{"compound": "Al₂BP₃", "space_group": "C222₁", "system": "C2221 ordering", "method": "PBEsol", "total-energy difference E − E(ordered I4̄m2) [meV per atom]": -82.08}
{"compound": "yttrium hexaboride", "space_group": "Pm3̄m", "experimental value": "bulk modulus 165.9 GPa (cubic CaB6-type, 300 K, synchrotron X-ray diffraction in diamond anvil cell)", "method": "AM05", "bulk modulus [GPa]": 177}
{"compound": "Mg3ZnO4", "space_group": "Cmmm", "system": "-1.6% uniaxial strain along [010]", "method": "GW (G0W0@PBE)", "calculated direct gap Eg,dir [eV]": 5.365}
{"compound": "HfMoO₈Ti₂", "space_group": "P2", "method": "PBEsol", "net magnetization [μB/atom]": 0.1}